DFT results

compound; symmetry; system; lab value; method; remark; result
Ni₂Cu₅Co; I4/mmm, tetragonal; -; -; r2SCAN; -; volume per atom 11.2 Å^3/atom
TiP-type HfAs; -; -; -; PBEsol; -; volume per atom 19.4 Å^3/atom
C40 CrSi₂; P6₂22, hexagonal; -2% [11-20] uniaxial strain; unstrained CrSi2 (P6422): volume 12.02 Å³/atom (diffraction); HSE06; -; volume per atom 11.3 Å^3/atom
CdPb₄S₄Te; I4/m, tetragonal; -; -; PBEsol; -; electron effective mass 0.22 m0
NiPtMo₂Si₂; F-43m, cubic; -; -; r2SCAN; -; "theoretical density 8.828 g/cm^3; average nearest-neighbor distance 2.398 angstrom; cell parameter a 11.47 angstrom; mean Pt-site bond distance (CN = 8) 2.567 angstrom"
CrTi₄N₅; R-3m, rhombohedral; cell parameters taken from Hf₄CrN₅; -; r2SCAN; -; magnetization M 0.26 μB per atom
A15 V3Au; Pm-3n; -; -; BEEF-vdW; -; formation energy 0.02 eV atom⁻¹
AuMo₃; Pm-3n, cubic; -; -; r2SCAN; -; "theoretical density 12.69 g/cm^3; average nearest-neighbor distance 2.587 angstrom; cell parameter a 5.026 angstrom; mean Mo-site bond distance (CN = 14) 2.920 angstrom"
scheelite-type VYO₄; -; -; VYO4 (I41/amd): band gap 3.8 eV; WC; -; calculated energy band gap 2.87 eV
TbNaO₂; R-3m, rhombohedral; -; -; HSE06; -; calculated energy band gap 4.51 eV
eta-Sn₄Au; Ccce, orthorhombic; +1.2% [100] uniaxial strain; unstrained Sn4Au (Aea2): volume 24.84 Å³/atom (diffraction); r2SCAN; -; volume per atom 25.6 Å^3/atom
HgF; P6₃mc, hexagonal; -; -; r2SCAN+D4; -; "density of states within about 0.2 eV of the Fermi energy 0.265 states/eV per atom; average band velocity magnitude at EF 7.231 10⁵ m/s"
HfLa₂MgO₆; R-3, rhombohedral; cell parameters taken from MgLa₂GeO₆; -; HSE06; doubtful; electron effective mass 0.87 m0
CuPdRh₆; C2/m, monoclinic; -; -; HSE06; -; calculated energy band gap 0.00 eV
Al₄Fe₅Cr; P4/mmm, tetragonal; -; -; PBEsol+DMFT; -; "largest local d moment surviving at long times in the paramagnet 0.573 Bohr magnetons; largest instantaneous d-shell moment m_inst 2.006 Bohr magnetons; quasi-particle mass in units of the bare band mass 1.631"
Nb2CrFe3; P63/mmc; -1.2% uniaxial strain along [0001]; -; PET-OMat-S (machine-learned potential); -; volume per atom 13.0 Å^3/atom
Ni₄Pt₃Ge₄; P3m1, trigonal; uniaxial ε_[0001] = +2.4%, ε⊥ = 0; -; MACE-MPA-0 (machine-learned potential); -; "strain energy Es 3.825 meV per atom; uniaxial stress (tension positive) 3.437 GPa"
ZnBaGe₂O₆; R-3, rhombohedral; cell parameters taken from SrZnGe₂O₆; -; DSH; -; calculated energy band gap 6.87 eV
stannite-type SnHgCu₂S₄; -; (001) biaxial strain, ε = -1%; unstrained SnHgCu2S4 (tetragonal, I-42m): a = 5.575 Å, density 5.66 g/cm³ (calculated from X-ray cell); r2SCAN; -; "cell parameter a 5.533 angstrom; cell parameter along the c axis 11.07 angstrom; theoretical density 5.628 g/cm^3; average nearest-neighbor distance 2.351 angstrom; shortest bond length from Sn to its first coordination sphere 2.440 angstrom; longest Sn bond length in the first coordination shell 2.440 angstrom"
Al₃Sc₅; P4/mmm, tetragonal; -; -; PBEsol; -; volume per atom 20.2 Å^3/atom
Sn₂Hf; Cmcm, orthorhombic; -; -; r2SCAN; -; density of states within about 0.2 eV of the Fermi energy 0.335 states/eV per atom
Al₂Pt₂Co; Imm2, orthorhombic; cell parameters taken from CoAg₂Al₂; -; r2SCAN; -; calculated energy band gap 0.00 eV
B₂NSb; -; 2D sheet; -; PBEsol; doubtful: the gap is so narrow that the bands may be crossed or inverted; calculated minimum direct band gap 0.073 eV
Bi₂PbO₄; C2/m, monoclinic; -; -; PBEsol; doubtful; electron effective mass 0.55 m0
Au₂Lu; P6/mmm, hexagonal; +1.2% [0001] uniaxial strain; -; HSE06; without LO-TO splitting; highest-frequency Γ mode without LO–TO splitting 153 1/cm
ScICl; P1, triclinic; (001) biaxial strain, ε = -0.75%; -; r2SCAN+D3(BJ); doubtful: the average over energy may be far from the value at the Fermi level itself, and can even change the other way; density of states within about 0.4 eV of the Fermi energy 0.575 states/eV per atom
C₂₃H₁₁F₅O₂S₂; P-1, triclinic; 1.5 GPa; C23H11F5O2S2 (P-1) at ambient pressure: volume 11.21 Å³/atom (293 K, diffraction); r2SCAN+D3(BJ); doubtful: the cell isn't fully relaxed; volume per atom 9.7 Å^3/atom
AuCuIn2Sn4; P3m1; -; -; BEEF-vdW; -; formation energy 0.03 eV atom⁻¹
MnLaNP; P4/nmm, tetragonal; biaxially strained by +3% in the (001) plane, cell otherwise fixed; -; PBEsol; -; "density of states within about 0.2 eV of the Fermi energy 0.516 states/eV per atom; spin polarisation near the Fermi level -30.06 %; max. atomic spin moment ms 1.349 Bohr magnetons; magnetocrystalline anisotropy energy E_MCA (positive favors an easy axis) 0.102 meV per atom; magnetocrystalline anisotropy constant K (K > 0 for an easy axis) 1.061 MJ/m³; orbital magnetic moment μL of the most magnetic species 0.011 Bohr magnetons"
TiSe₂; P6₃mc, hexagonal; (0001) biaxial strain, ε = -2%; -; rev-vdW-DF2; -; "density of states within about 0.2 eV of the Fermi energy 0.349 states/eV per atom; strain energy Es 6.411 meV per atom; direction-averaged in-plane stress σip (positive for tension) -2.476 GPa"
t-Se; -; shear strain of +1.5% between the [11-20] and [0001] directions; unstrained Se (trigonal, P3121): hole mass 1.4 m_e (density-of-states); r2SCAN+D3(BJ); doubtful: it relaxed to a cell whose proportions differ from the given one's by over 8%; "harmonic average of the effective mass of holes over crystal directions 0.359 m0; median optical transition energy E_med 3.393 eV; strain energy Es 0.425 meV per atom; τ_shear 0.328 GPa"
CuY; Cmcm, orthorhombic; -; CuY (Pnma): Debye temperature 260 K (calorimetric, calorimetry 2-80 K); r2SCAN; -; "aggregate shear-wave velocity VS 1.621 km s⁻¹; Debye temperature from elastic constants 196.3 K"